Simulation summary

With LDA, we obtain for CaPb3 (Pm-3m) an average volume per atom of 28 Å3/atom. Measurements on CaPb3 (Pm-3m) find a volume of 29.25 Å³/atom (diffraction).
With r2SCAN, we obtain for Sr2PtZn (Amm2) an average DOS within approximately ±0.2 eV of the Fermi level of 0.528 states/eV per atom, a Fermi velocity averaged over the Fermi surface of 4.705 10⁵ m/s, a Drude plasma energy ħω_p averaged over directions of 3.747 eV and a direction-averaged resistivity scaling figure of merit (ρ0λ) of 20.99 10⁻¹⁶ Ω m².
With r2SCAN, we obtain for Ba2AgAsO6 (I4/m) a conduction-band effective mass of 2.32 m_e.
Calculations on Ca2PtO4 (Pbam) with TASK (remark: doubtful) yield a mh* (harmonic average over directions) of 2.094 m_e.
With r2SCAN, we obtain for LaPtGe3 (I4mm) (+3% uniaxial strain along [001]) a calculated band gap Eg of 0.0 eV.
Calculations on Al3GaPAsSb2 (Amm2) with HSE06 yield a mh* (harmonic average over directions) of 0.207 m_e and a mixing energy relative to Ga4PAsSb2 and Al4PAsSb2 in the Amm2 structure of 5.911 meV atom⁻¹.
Calculations on Sr2PbO4 (I4/mmm) (on the lattice of Sr2GeO4) with RS-DDH+SOC yield a calculated direct band gap of 5.692 eV. Experiment gives unstrained Sr2PbO4 (orthorhombic Pbam) a band gap of 1.75 eV (powder, 300 K, UV-Vis diffuse reflectance).
With PBEsol, we obtain for YCuSnSe2S (Cc) (+2.4% biaxial strain in the (100) plane, other dimensions held) a strain energy per atom of 7.829 meV atom⁻¹ and an average of the two in-plane principal stresses (tension taken as positive) of 2.193 GPa.
Calculations on BaMgCu2P2 (P-3m1) (+1% biaxial strain in the (11-20) plane, other dimensions held) with PET-MAD-S 1.6 (machine-learned potential) yield a wavenumber of the lowest-lying optical phonon at the Brillouin zone centre (negative if imaginary) of 82.39 cm^-1.
Calculations on Rb3WO3F3 (R3) (+1.5% shear strain between [1-100] and [11-20]) with PBEsol yield a strain energy per atom of 0.168 meV atom⁻¹ and a shearing stress (τ) of 0.190 GPa.
With PBEsol, we obtain for HgCd3SeTe3 (P3m1) an average volume per atom of 33 Å3/atom.
Calculations on Sc2ZrPd3 (P4/mmm) with HSEsol yield a calculated band gap Eg of 0.0 eV.
With LDA, we obtain for Ti2MoGe2Si4 (C222) a calculated band gap Eg of 0.0 eV.
With HISS, we obtain for Ge13C (I-4m2) an average volume per atom of 21 Å3/atom.
With LDA, we obtain for MoRuIrO6 (P3m1) a magnetization M of 0.2 Bohr magnetons per atom.
With vdW-DF2, we obtain for NiSi2 (Fm-3m) (+3% uniaxial strain along [110], other dimensions held) (remark: without LO-TO splitting) a top zone-centre optical mode of 263 cm^-1.
Calculations on MgCdS2 (Pc) with HSE06 yield a calculated band gap Eg of 2.8 eV.
Calculations on Cu3BiS4 (I-42m) with r2SCAN yield an average volume per atom of 20 Å3/atom.
With r2SCAN+D3(BJ), we obtain for TaWSe3Te (Pm) an average DOS within approximately ±0.4 eV of the Fermi level of 0.397 states/eV per atom.
With HSE06, we obtain for Mg4S2SeTe (P4mm) a calculated band gap Eg of 1.9 eV.
With PBEsol+SOC, we obtain for Mg2Co3Ga (R-3m) an average DOS within approximately ±0.2 eV of the Fermi level of 0.875 states/eV per atom, a maximum atom-resolved spin moment of 1.316 μB and a maximum absolute local orbital moment of 0.087 μB.
Calculations on α-GeTe (R3m) (+3% uniaxial strain along [11-20], other dimensions held) with MS0 (remark: doubtful: this method may have relaxed the cell to another structure than the given one) yield a strain energy per atom of 13.96 meV atom⁻¹ and a tension-positive uniaxial stress of 2.923 GPa.
Calculations on In3Al3P5Bi (Cm) with PET-OMat-S (machine-learned potential) (remark: without LO-TO splitting) yield a top zone-centre optical mode of 419 cm^-1.
With r2SCAN, we obtain for In3GaP4 (P-43m) an average volume per atom of 24 Å3/atom.
With HSE06, we obtain for SnSi3CGe3 (Pmm2) an average volume per atom of 20 Å3/atom.
Calculations on TlLiMg3O4 (Cm) with HSE06 yield a formation enthalpy of -2.1 eV atom⁻¹.
Calculations on Hf3TaNi2 (Fmm2) with r2SCAN+rVV10 yield an average DOS within approximately ±0.2 eV of the Fermi level of 0.799 states/eV per atom.
With r2SCAN, we obtain for Cs2ThAu2Se4 (C2/m) an average volume per atom of 33 Å3/atom.
With LDA, we obtain for W2CuAl (Pmmm) an average DOS within approximately ±0.2 eV of the Fermi level of 0.454 states/eV per atom.
With LDA, we obtain for Cs2V2Br5Cl (Amm2) (remark: not the ground state; doubtful: it includes the strain energy of another functional's geometry) a formation enthalpy of -1.6 eV atom⁻¹.
With HSE06+D3(BJ), we obtain for tungstenite (WS2) (P6_3/mmc) (+3% uniaxial strain along [11-20]) a calculated direct band gap of 2.083 eV. In experiments on unstrained WS2 (P63/mmc), the smallest direct gap is 1.98 eV (300 K, A exciton transition energy, exciton binding not added).
Calculations on LaPtSbO6 (P312) with HISS yield a calculated direct band gap of 5.402 eV.